Simulation summary

formula & space group & case & functional & remark & result & lab value \\
\hline
ZrIrSn & P-62c & aluminum substitutional on tin, 1/12 substitution & r2SCAN & - & lattice parameter a 7.332 Å; length of lattice vector c 7.357 Å; mean dopant–neighbour distance over the 4 closest atoms 2.611 Å; volume change per atom -0.766 % & - \\
Hf3Zr3PdSb2 & P31m & - & r2SCAN & - & lattice parameter a 7.791 Å; length of lattice vector c 3.690 Å & - \\
Ge7S2Se3Te2 & Cm & arsenic substitutional on tellurium (site 2 of 2), 1/6 substitution & r2SCAN & - & lattice parameter a 7.775 Å; lattice constant b 3.898 Å; length of lattice vector c 22.57 Å; mean dopant–neighbour distance over the 6 closest atoms 2.838 Å; volume change per atom -0.927 % & - \\
TaSn2 & P6222 & - & r2SCAN & - & lattice parameter a 5.367 Å; length of lattice vector c 7.414 Å; volumetric mass density 11.27 g/cm³; average distance from each atom to its closest neighbor 2.915 Å; shortest interatomic distance 2.915 Å & - \\
n = 2 Ruddlesden–Popper Sr3Ti2O7 & - & lead substitutional on titanium, 1/4 substitution & PBEsol & - & lattice parameter a 3.937 Å; length of lattice vector c 20.74 Å; mean dopant–neighbour distance over the 6 closest atoms 2.136 Å; volume change per atom 4.862 % & - \\
Cu2Al3 & P-3m1 & nickel substitutional on aluminum (11-fold site), 1/18 substitution & r2SCAN & - & lattice parameter a 4.103 Å; length of lattice vector c 4.917 Å; mean dopant–neighbour distance over the 11 closest atoms 2.618 Å; volume change per atom -1.347 % & - \\
TiPdTe4 & P-3m1 & cobalt substitutional on palladium, 1/4 substitution & r2SCAN+rVV10 & - & lattice parameter a 3.892 Å; length of lattice vector c 11.96 Å; mean dopant–neighbour distance over the 6 closest atoms 2.539 Å; volume change per atom -1.342 % & - \\
V4Fe3Co & P4/mmm & - & r2SCAN & doubtful & lattice parameter a 2.909 Å; length of lattice vector c 11.62 Å & - \\
Hf2Ge & I4/mcm & lithium substitutional on germanium, 1/8 substitution & r2SCAN & - & lattice parameter a 6.615 Å; length of lattice vector c 5.277 Å; mean dopant–neighbour distance over the 10 closest atoms 2.797 Å; volume change per atom 0.257 % & - \\
Cu3Nb2O8 & P-1 & - & PBEsol & not the ground state & lattice parameter a 5.184 Å; lattice constant b 5.431 Å; length of lattice vector c 6.006 Å & a = 5.186, b = 5.487, c = 6.018 Å (triclinic, 300 K, neutron powder diffraction, on the paper's own axes) \\
TiTaNbRu3 & P4mm & Mn substituting for Ta, 1 in 4 & r2SCAN & - & lattice parameter a 3.091 Å; length of lattice vector c 9.507 Å; mean dopant–neighbour distance over the 8 closest atoms 2.697 Å; volume change per atom -1.399 % & - \\
Al8Si & I4/mmm & - & r2SCAN & - & lattice parameter a 8.390 Å; length of lattice vector c 3.994 Å; volumetric mass density 2.881 g/cm³; average distance from each atom to its closest neighbor 2.786 Å; shortest interatomic distance 2.784 Å & - \\
Cu2HgGeS3Se & Cm & indium substitutional on mercury, 1/4 substitution & r2SCAN & - & lattice parameter a 7.924 Å; lattice constant b 7.936 Å; length of lattice vector c 6.602 Å; mean dopant–neighbour distance over the 4 closest atoms 2.569 Å; volume change per atom 0.863 % & - \\
In4Ga3PAs6 & P1 & - & r2SCAN & - & lattice parameter a 4.159 Å; lattice constant b 7.206 Å; length of lattice vector c 12.51 Å & - \\
B2 TiCo & - & scandium substitutional on titanium, 1/16 substitution & r2SCAN & - & lattice parameter a 2.998 Å; mean dopant–neighbour distance over the 8 closest atoms 2.658 Å; volume change per atom 1.029 % & - \\
SrCuO2 & Cmcm & ruthenium substitutional on copper, 1/8 substitution & r2SCAN & - & lattice parameter a 3.597 Å; lattice constant b 16.25 Å; length of lattice vector c 3.969 Å; mean dopant–neighbour distance over the 4 closest atoms 1.942 Å; volume change per atom 1.768 % & - \\
NbFeGe & Pnma & - & r2SCAN & - & lattice parameter a 6.288 Å; lattice constant b 3.846 Å; length of lattice vector c 7.001 Å; volumetric mass density 8.684 g/cm³; average distance from each atom to its closest neighbor 2.451 Å; shortest interatomic distance 2.346 Å & - \\
Ta2Nb5N7 & P-6m2 & carbon substitutional on nitrogen (site 3 of 4), 4.76% C doping & r2SCAN & - & lattice parameter a 2.953 Å; length of lattice vector c 20.14 Å; mean dopant–neighbour distance over the 6 closest atoms 2.227 Å; volume change per atom 0.245 % & - \\
aluminium sulphide (Al2S3) & I41md & - & HSE06 & - & lattice parameter a 6.744 Å; length of lattice vector c 10.63 Å & - \\
PtAu2 & P-3m1 & - & r2SCAN & - & lattice parameter a 2.851 Å; length of lattice vector c 7.121 Å; volumetric mass density 19.51 g/cm³; average distance from each atom to its closest neighbor 2.851 Å; shortest interatomic distance 2.851 Å & - \\
MnFe3Co3Pt & P4mm & silver substitutional on manganese, 1/4 substitution & PBEsol & not the ground state & lattice parameter a 3.606 Å; length of lattice vector c 7.242 Å; mean dopant–neighbour distance over the 12 closest atoms 2.647 Å; volume change per atom 1.501 % & - \\
MgMnCr4Se8 & I-4m2 & Ti substituting for Cr, 1 in 8 & r2SCAN & - & lattice parameter a 7.582 Å; length of lattice vector c 10.70 Å; mean dopant–neighbour distance over the 6 closest atoms 2.609 Å; volume change per atom 0.789 % & - \\
Rh6CuAl5 & C2/m & - & r2SCAN & - & lattice parameter a 4.197 Å; lattice constant b 12.60 Å; length of lattice vector c 5.942 Å & - \\
Ag2HgSnS2Se2 & Fmm2 & arsenic substitutional on sulfur, 12.5% As doping & r2SCAN & - & lattice parameter a 8.288 Å; lattice constant b 8.395 Å; length of lattice vector c 12.17 Å; mean dopant–neighbour distance over the 4 closest atoms 2.570 Å; volume change per atom 0.237 % & - \\
chalcopyrite magnesium silicon arsenide & - & niobium substitutional on magnesium, 1/16 substitution & r2SCAN & - & lattice parameter a 5.919 Å; length of lattice vector c 10.69 Å; mean dopant–neighbour distance over the 4 closest atoms 2.596 Å; volume change per atom 0.106 % & - \\
Ti4RhPd & P4/mmm & - & r2SCAN & - & lattice parameter a 3.064 Å; length of lattice vector c 9.953 Å; volumetric mass density 7.124 g/cm³; average distance from each atom to its closest neighbor 2.706 Å; shortest interatomic distance 2.683 Å & - \\
tetragonal perovskite lead titanium oxide & - & tellurium substitutional on lead, 1/8 substitution & r2SCAN & - & lattice parameter a 3.902 Å; length of lattice vector c 4.277 Å; mean dopant–neighbour distance over the 8 closest atoms 2.504 Å; volume change per atom -1.658 % & - \\
NbRh2Pt & P4/mmm & - & r2SCAN & - & lattice parameter a 3.931 Å; length of lattice vector c 3.835 Å & - \\
chalcopyrite cadmium silicon diarsenide & - & sulfur substitutional on arsenic, 1/16 substitution & r2SCAN & - & lattice parameter a 5.909 Å; length of lattice vector c 10.98 Å; mean dopant–neighbour distance over the 4 closest atoms 2.526 Å; volume change per atom 0.030 % & - \\
Nb3Si2 & P4/mbm & - & r2SCAN & - & lattice parameter a 6.724 Å; length of lattice vector c 3.506 Å & - \\
ZrGeO4 & I41/a & Co substituting for Zr, 25% Co & HSE06 & - & lattice parameter a 4.816 Å; length of lattice vector c 10.51 Å; mean dopant–neighbour distance over the 8 closest atoms 2.142 Å; volume change per atom -2.249 % & - \\
NbMoS3Se & Cm & - & r2SCAN+D3(BJ) & - & lattice parameter a 12.39 Å; lattice constant b 3.296 Å; length of lattice vector c 11.39 Å & - \\